{"compound": "zinc blende GaN co-doped with 8.33% Mg and 8.33% Si on the cation sites", "system": "unstressed, disorder represented by a single Ga40Mg4Si4N48 quasirandom cell", "method": "r²SCAN", "remark": "not checked against measurements", "lattice parameter a [Å]": 4.485}
{"compound": "perovskite compound SrSnO3", "system": "(110) epilayer, +2% equibiaxial strain, Pnma, pseudocubic axes chosen so that a ≤ b", "method": "PBEsol", "remark": "not checked against measurements", "lattice parameter a [Å]": 4.048, "lattice parameter b [Å]": 4.048, "unit-cell dimension c [Å]": 4.125, "V_cell/Z [Å3]": 67.54, "average cation–anion–cation bond angle between linked octahedra [degrees]": 155.7, "max. cell-angle deviation from 90° [degrees]": 2.2}
{"compound": "rutile-type TiO2 with 4 substitutional Al on the Ti sublattice and 2 vacancies on the O sublattice per 16-formula-unit cell", "system": "most stable configuration found, fully relaxed, C2/m symmetry, ideal rutile axes, a ≤ b", "method": "LDA", "remark": "not checked against measurements", "lattice parameter a [Å]": 4.508, "lattice parameter b [Å]": 4.529, "unit-cell dimension c [Å]": 2.907, "V_cell/Z [Å3]": 29.64, "max. cell-angle deviation from 90° [degrees]": 2.6}
{"compound": "layered hexagonal Al0.83Sc0.17N (held flat) where O fills 6.25% of the anion sites and compensating vacancies fill 2.08% of the cation sites", "system": "unstressed, disorder represented by a single Al39Sc8N45O3 quasirandom cell", "method": "LDA", "remark": "not checked against measurements", "lattice parameter a [Å]": 3.343, "cell length c [Å]": 4.157}
{"compound": "rock salt AlN with In on 8.33% of the cation sites", "system": "stress-free, one quasi-random Al44In4N48 cell", "method": "PBEsol", "remark": "not checked against measurements", "lattice parameter a [Å]": 4.110}
{"compound": "HfO2:Sr (Pca2₁, 3.12% cation-site substitution, 1.56% of O sites vacant for charge balance)", "system": "(001) layer biaxially strained by +2%, one Hf31SrO63 quasirandom cell, no configurational averaging", "method": "r²SCAN", "remark": "not checked against measurements", "lattice parameter a [Å]": 5.364, "lattice constant b [Å]": 5.136, "cell length c [Å]": 5.030}
{"compound": "B20 RhGe", "space_group": "P213", "method": "r²SCAN", "lattice parameter a [Å]": 4.906, "expt.": "a = 4.862 Å"}
{"compound": "wurtzite GaN with Y on 16.7% of the cation sites", "system": "(0001) film at +1% biaxial strain, one quasi-random Ga40Y8N48 cell", "method": "r²SCAN", "remark": "not checked against measurements", "lattice parameter a [Å]": 3.325, "cell length c [Å]": 5.217}
{"compound": "zinc blende AlN co-doped with 33.3% Mg and 16.7% V on the cation sites", "system": "unstressed, disorder represented by a single Al24Mg16V8N48 quasirandom cell", "method": "LDA", "remark": "not checked against measurements", "lattice parameter a [Å]": 4.455}
{"compound": "PbTa3S6", "space_group": "P6_3/mcm", "method": "r²SCAN", "lattice parameter a [Å]": 5.804, "cell length c [Å]": 14.953, "expt.": "c = 14.84 Å (single crystal, single-crystal XRD of)"}
{"compound": "ZrO2:In (Pca2₁, 6.25% cation-site substitution, 1.56% of O sites vacant for charge balance)", "system": "unstressed, disorder represented by a single Zr30In2O63 quasirandom cell", "method": "HSE06", "remark": "not checked against measurements", "lattice parameter a [Å]": 5.268, "lattice constant b [Å]": 5.066, "cell length c [Å]": 5.099}
{"compound": "TaNi2TeSe", "space_group": "Pnma", "system": "c > a > b", "method": "r²SCAN", "remark": "without dispersion, so weakly bound layers or chains may lie too far apart", "lattice parameter a [Å]": 6.471, "lattice parameter b [Å]": 3.490, "cell length c [Å]": 17.220}
{"compound": "CsCl-type MgRh", "space_group": "Pm-3m", "method": "r²SCAN", "lattice parameter a [Å]": 3.090, "expt.": "a = 3.099 Å (CsCl type, 298 K)"}
{"compound": "Sc2Pd", "space_group": "Fd-3m", "method": "r²SCAN", "lattice parameter a [Å]": 12.449, "expt.": "a = 12.442 Å (E9_3)"}
{"compound": "zinc blende GaN with Ca on 4.17% of the cation sites and Si on 4.17% of the cation sites", "system": "stress-free, one quasi-random Ga44Ca2Si2N48 cell", "method": "LDA", "remark": "not checked against measurements", "lattice parameter a [Å]": 4.471}
{"compound": "NaSnS2", "space_group": "R-3m", "method": "r²SCAN", "remark": "the lattice has imaginary phonons at 295 K in one or more functionals", "lattice parameter a (hexagonal setting) [Å]": 3.874, "cell dimension c referred to hexagonal axes [Å]": 20.307}
{"compound": "nitrogen-deficient layered hexagonal Al0.67Sc0.33N (no buckling allowed) with Mg at a cation fraction of 18.8% compensated by vacancies at 6.25% of the nitrogen positions", "system": "unstressed, disorder represented by a single Al23Sc16Mg9N45 quasirandom cell", "method": "r²SCAN+rVV10", "remark": "not checked against measurements", "lattice parameter a [Å]": 3.511, "cell length c [Å]": 4.283}
{"compound": "RP Ca2ZrO4", "system": "(001) thin film, 0% biaxial epitaxial strain, Pbca symmetry, a ≤ b along the ideal Ruddlesden-Popper cell axes", "method": "r²SCAN+rVV10", "remark": "not checked against measurements", "lattice parameter a [Å]": 4.050, "lattice parameter b [Å]": 4.050, "unit-cell dimension c [Å]": 11.786, "V_cell/Z [Å3]": 96.66, "average cation–anion–cation bond angle between linked octahedra [degrees]": 147.0}
{"compound": "wurtzite AlN alloyed with Ga and Lu at 8.33% and 8.33% of the cation sites, respectively", "system": "unstressed, disorder represented by a single Al40Ga4Lu4N48 quasirandom cell", "method": "PBEsol", "remark": "not checked against measurements", "lattice parameter a [Å]": 3.167, "cell length c [Å]": 5.047}
{"compound": "polar orthorhombic (Pca21) Hf0.5Zr0.5O2 with Ti on 6.25% of the cation sites", "system": "unstressed, disorder represented by a single Hf15Zr15Ti2O64 quasirandom cell", "method": "HSE06", "remark": "not checked against measurements", "lattice parameter a [Å]": 5.261, "lattice constant b [Å]": 5.025, "cell length c [Å]": 5.060}
{"compound": "wurtzite Al0.75Sc0.25N with P on 2.08% of the anion sites", "system": "stress-free, one quasi-random Al36Sc12PN47 cell", "method": "LDA", "remark": "not checked against measurements", "lattice parameter a [Å]": 3.221, "cell length c [Å]": 4.949}
{"compound": "4H-silver", "space_group": "P6_3/mmc", "method": "RPBE", "lattice parameter a [Å]": 2.976, "cell length c [Å]": 9.749, "expt.": "a = 2.886, c = 10 Å (diffraction)"}
{"compound": "BaTiO3 (perovskite, 8 f.u.) with La-for-Ba substitution (×2) and Ba vacancy (×1)", "system": "lowest-energy configuration found, zero stress, space group Cm, pseudocubic axes with a ≤ b ≤ c", "method": "PBEsol", "remark": "not checked against measurements", "lattice parameter a [Å]": 3.935, "lattice parameter b [Å]": 3.940, "unit-cell dimension c [Å]": 3.940, "V_cell/Z [Å3]": 61.07, "average cation–anion–cation bond angle between linked octahedra [degrees]": 171.4, "max. cell-angle deviation from 90° [degrees]": 0.1}
{"compound": "Nb4CoP", "space_group": "P4/mcc", "method": "r²SCAN", "lattice parameter a [Å]": 6.120, "cell length c [Å]": 5.002, "expt.": "a = 6.118, c = 4.996 Å (Nb4CoSi type, X-ray diffraction)"}
{"compound": "HfO2:Ca (Pca2₁, 3.12% cation-site substitution, 1.56% of O sites vacant for charge balance)", "system": "(001) layer biaxially strained by 0%, one Hf31CaO63 quasirandom cell, no configurational averaging", "method": "r²SCAN", "remark": "not checked against measurements", "lattice parameter a [Å]": 5.251, "lattice constant b [Å]": 5.034, "cell length c [Å]": 5.078}
{"compound": "polar orthorhombic (Pca21) HfO2 with Ce on 12.5% of the cation sites", "system": "(001) layer biaxially strained by 0%, one Hf28Ce4O64 quasirandom cell, no configurational averaging", "method": "r²SCAN+rVV10", "remark": "not checked against measurements", "lattice parameter a [Å]": 5.272, "lattice constant b [Å]": 5.073, "cell length c [Å]": 5.105}
{"compound": "rutile-phase TiO2 with 1 substitutional S on the O sublattice per 8-formula-unit supercell", "system": "stress-free, space group Cm, the ideal rutile cell's axes a ≤ b", "method": "LDA", "remark": "not checked against measurements", "lattice parameter a [Å]": 4.634, "lattice parameter b [Å]": 4.658, "unit-cell dimension c [Å]": 2.956, "V_cell/Z [Å3]": 31.86, "max. cell-angle deviation from 90° [degrees]": 2.8}
{"compound": "8-formula-unit SrZrO3 perovskite supercell with 2 Ba substituted for Sr", "system": "one quasi-random atomic arrangement, vanishing stress tensor, symmetry P21/m, pseudo-cubic axes a, b, c from shortest to longest", "method": "r²SCAN+rVV10", "remark": "not checked against measurements", "lattice parameter a [Å]": 4.118, "lattice parameter b [Å]": 4.122, "unit-cell dimension c [Å]": 4.137, "V_cell/Z [Å3]": 70.22, "average cation–anion–cation bond angle between linked octahedra [degrees]": 159.3, "max. cell-angle deviation from 90° [degrees]": 0.1}
{"compound": "LiRuGa2", "space_group": "Fm-3m", "method": "PBEsol", "lattice parameter a [Å]": 5.9813, "expt.": "a = 6.077 Å (diffraction)"}
{"compound": "layered hexagonal (held flat) GaN with Zn on 12.5% of the cation sites and Zr on 12.5% of the cation sites", "system": "stress-free, one quasi-random Ga36Zn6Zr6N48 cell", "method": "r²SCAN+rVV10", "remark": "not checked against measurements", "lattice parameter a [Å]": 3.368, "cell length c [Å]": 4.723}
{"compound": "Sc-doped layered hexagonal GaN (25% of cation sites, layers held flat)", "system": "εxx = εyy = +2% referred to the wurtzite phase's (0001) plane, one SQS realization, Ga36Sc12N48", "method": "PBEsol", "remark": "not checked against measurements", "lattice parameter a [Å]": 3.334, "cell length c [Å]": 4.727}
{"compound": "perovskite SrHfO3 with 2 Ta for Hf and 1 Sr vacancy in 8 formula units", "system": "lowest arrangement found, stress-free, space group P1, pseudocubic axes a ≤ b ≤ c", "method": "LDA", "remark": "not checked against measurements", "lattice parameter a [Å]": 4.001, "lattice parameter b [Å]": 4.008, "unit-cell dimension c [Å]": 4.023, "V_cell/Z [Å3]": 64.52, "average cation–anion–cation bond angle between linked octahedra [degrees]": 159.0, "max. cell-angle deviation from 90° [degrees]": 0.2}